Computed values

| formula | space group | system | functional | remark | result | expt. |
|---|---|---|---|---|---|---|
| monoclinic Ga2Al3P5 | Cm | -0.75% uniaxial strain along [100] | DFT-r2SCAN | - | a-axis length 12.72 angstrom; lattice parameter b 3.870 angstrom; c 9.455 angstrom; theoretical density 3.070 g cm⁻³; average nearest-neighbor distance 2.356 angstrom; min. Al–1NN distance 2.356 angstrom | - |
| WHf4C5 | R3m | - | PET-OMAD-S (machine-learned potential) | - | c44 48.07 GPa; ν (Hill average) 0.401; longitudinal wave velocity of the polycrystalline aggregate 4.528 km s⁻¹; transverse sound velocity vt of the polycrystalline aggregate 1.838 km s⁻¹; θD from elastic constants 252.0 K | - |
| orthorhombic SbNO | I2_12_12_1 | -3% uniaxial strain along [001] | MS2 | - | mh* (harmonic average over directions) 3.803 m0 | - |
| cubic MnCo2Ge | Fm-3m | +2% biaxial strain in the (111) plane | PBEsol+DMFT | - | largest lasting magnetic moment of any d shell in the paramagnetic regime 3.422 μB; largest instantaneous d-shell magnetic moment 3.598 μB | - |
| tetragonal Ca2Zn7Al | P-4m2 | - | SevenNet-0 (machine-learned potential) | - | c44 19.12 GPa; ν (Hill average) 0.388; longitudinal wave velocity of the polycrystalline aggregate 3.831 km s⁻¹; transverse sound velocity vt of the polycrystalline aggregate 1.640 km s⁻¹; θD from elastic constants 206.0 K | - |
| SrZrO3 | R-3 | - | DFT-r2SCAN | - | V/N 15.0 A^3/atom | SrZrO3 (Pnma): volume 13.79 Å³/atom (diffraction) |
| tetragonal Ca2Rh | I4/mmm | - | OFR2 | doubtful: it includes the strain energy of another functional's geometry | energy relative to the Fm-3m phase -72.21 meV per atom | - |
| trigonal Ag3In2 | P-3m1 | - | DFT-PBEsol | - | calculated Eg 0.00 eV | - |
| Mn5Fe2Ni7 | P4/mmm | - | DFT-PBEsol | - | near-Fermi-level density of states (DOS, window half-width ≈ 0.4 eV) 0.941 states/eV per atom; DOS spin polarization near EF -45.83 %; maximum local spin moment 3.442 μB | - |
| tetragonal FeGaAl | I4mm | at 6 GPa | DFT-HSE06 | - | V/N 12.0 A^3/atom | - |
| monoclinic AuCl3 | P2_1/c | - | M08-HX | - | calculated Eg 4.99 eV | - |
| Y4RuNi3 | P4/mmm | - | r2SCAN+rVV10 | - | near-Fermi-level density of states (DOS, window half-width ≈ 0.4 eV) 0.547 states/eV per atom | - |
| rhombohedral In2BiTe | R-3m | - | rMS-RPBEl | - | ΔEf -0.11 eV atom⁻¹ | - |
| orthorhombic Al4ZrHfO10 | Amm2 | - | DFT-r2SCAN | - | electron effective mass m* 1.61 m0 | - |
| orthorhombic W2VSnS8 | Imm2 | -0.75% biaxial strain in the (010) plane | HSE12s | - | magnetic moment 0.12 Bohr magnetons per atom | - |
| tetragonal Cu3Ni | P4/mmm | - | LDA+SOC | - | near-Fermi-level density of states (DOS, window half-width ≈ 0.2 eV) 0.573 states/eV per atom | - |